* ordered TiS$_{1.5}$Se$_{0.5}$, 2D sheet, uniaxial ε = -2% along the shortest lattice translation: DFT (LDA) lattice parameter a 3.224 Å, unit-cell edge length b 5.738 Å, nearest-neighbor distance averaged over all atoms 2.384 Å, thickness excluding van der Waals radii 3.150 Å, shortest Ti–neighbor distance in the first coordination shell 2.344 Å, distance from Ti to its farthest first-shell neighbor 2.575 Å
* Li2BiSbO6 (R3), -1.6% biaxial strain in the (0001) plane: PET-OMAD-S (machine-learned potential) strain energy 5.156 meV/atom, mean in-plane stress (negative in compression) -4.401 GPa
* Cs$_{2}$AgTaS$_{4}$ (Fddd), +3% strain applied along the [100] axis: AM05 hole effective mass m$_{h}$* harmonically averaged over directions 1.681 mₑ, strain energy 4.560 meV/atom, σ$_{uniaxial}$ (tensile > 0) 1.444 GPa
* gamma-tungstia, under uniaxial strain of +2% in the [010] direction, other dimensions fixed: DFT-PBEsol (remark: doubtful) electron effective mass 0.39 mₑ; vs observed: unstrained WO3 (P21/c): electron mass 0.9 m_e (298 K, approximate value)
* CdZn3Se4 (Cm), at 12 GPa: PBE+D3(BJ) theoretical E$_{g}$ 1.34 eV; vs observed: CdZn3Se4 (alloy, F-43m): band gap 2.46 eV (film, 15 K, photoluminescence)
* Fe$_{3}$NiN (Pm$\bar{3}$m): DFT (LDA) density of states at the Fermi energy 1.327 states/eV per atom, degree of spin polarisation around E$_{F}$ -48.77 %, largest single-site spin moment (m$_{max}$) 1.451 Bohr magnetons
* GeCO$_{4}$ (Cc): DFT-PBE ⟨d$_{NN}$⟩ (Ge site, 5-fold coordination) 1.952 Å
* Pd$_{2}$Ge (P6$_{3}$/mmc): DFT-PBEsol near-Fermi-level density of states (DOS, window half-width ≈ 0.2 eV) 0.514 states/eV per atom
* TiPtPd$_{2}$Ge$_{2}$ (P2/m): DFT-PBE theoretical E$_{g}$ 0.00 eV
* InGa3Sb4 (Amm2): DFT-r2SCAN bulk modulus K 49 GPa
* W$_{3}$HfS$_{8}$ (P$\bar{6}$m2), -2% equibiaxial strain in (0001): PBE+D3(BJ) lattice parameter a 3.170 Å, unit-cell parameter c 24.32 Å, density 7.740 g/cm^3, nearest-neighbor distance averaged over all atoms 2.425 Å, shortest Hf–neighbor distance in the first coordination shell 2.472 Å, distance from Hf to its farthest first-shell neighbor 2.472 Å
* cubic CaMoO$_{3}$, under an applied pressure of 2 GPa: DFT-PBEsol volume per atom 11.8 Å3/atom; vs observed: CaMoO3 (Pnma) at ambient pressure: volume 11.84 Å³/atom (diffraction)
* Co$_{10}$Pt$_{5}$Ni (Pm): PET-OMat-S (machine-learned potential) G$_{Hill}$ 80.27 GPa, VRH Young's modulus 207.1 GPa
* HfZrSe$_{3}$Te (P3m1): MS2 near-Fermi-level density of states (DOS, window half-width ≈ 0.2 eV) 0.167 states/eV per atom
* ordered Ta$_{0.5}$Nb$_{0.5}$O$_{2}$ (P2$_{1}$/c): DFT-PBE near-Fermi-level density of states (DOS, window half-width ≈ 0.4 eV) 0.453 states/eV per atom
* CoCrS$_{2}$Br$_{2}$, 2D sheet: DFT (LDA) lattice parameter a 3.375 Å, unit-cell edge length b 4.460 Å, nearest-neighbor distance averaged over all atoms 2.299 Å, thickness excluding van der Waals radii 5.450 Å
* Os (P63/mmc): optB86b-vdW theoretical E$_{g}$ 0.00 eV; vs observed: band gap 0 eV (a metal, no gap)
* HfMoS$_{4}$ (P$\bar{6}$m2): rev-vdW-DF2 (remark: doubtful) near-Fermi-level density of states (DOS, window half-width ≈ 0.2 eV) 0.151 states/eV per atom
* Y$_{6}$AlGaN$_{8}$ (C2/m): SevenNet-l3i5 (machine-learned potential) volume per atom 13.4 Å3/atom
* TaVO$_{5}$ (Cmcm), in the TaNbO$_{5}$ lattice: DFT-r2SCAN (remark: doubtful) hole effective mass m$_{h}$* harmonically averaged over directions 1.593 mₑ
* Hf$_{2}$Ir$_{3}$Pt$_{3}$B$_{2}$ (P4mm): DFT-r2SCAN (remark: doubtful: it includes the strain energy of another functional's geometry) heat of formation -0.66 eV atom⁻¹
* MnFePtNi (Pmmm), -3% strain applied along the [001] axis: DFT-PBEsol near-Fermi-level density of states (DOS, window half-width ≈ 0.4 eV) 0.925 states/eV per atom, largest single-site spin moment (m$_{max}$) 3.094 Bohr magnetons, strain energy 7.079 meV/atom, σ$_{uniaxial}$ (tensile > 0) -5.788 GPa
* lead monoselenide, 2D sheet: HSEsol theoretical E$_{g}$ 2.53 eV
* ZrSnS$_{4}$, 2D sheet, under an in-plane biaxial strain of +0.5%: WC electron affinity χ 6.31 eV